Simulation summary

Within r2SCAN+rVV10, PtK2As2 (space group Cmcm) is found to have an average volume per atom of 27 Å3/atom.

Within r2SCAN, Ca3Cu2O4Cl2 (space group I4/mmm) is found to have an average volume per atom of 14 Å3/atom.

Within r2SCAN, Li2GeO3 (space group Cmc21) is found to have an average volume per atom of 11 Å3/atom. As measured, it has a volume of 10.66 Å³/atom (diffraction).

Within r2SCAN, RhO2 (space group P42/mnm) is found to have an average volume per atom of 10 Å3/atom.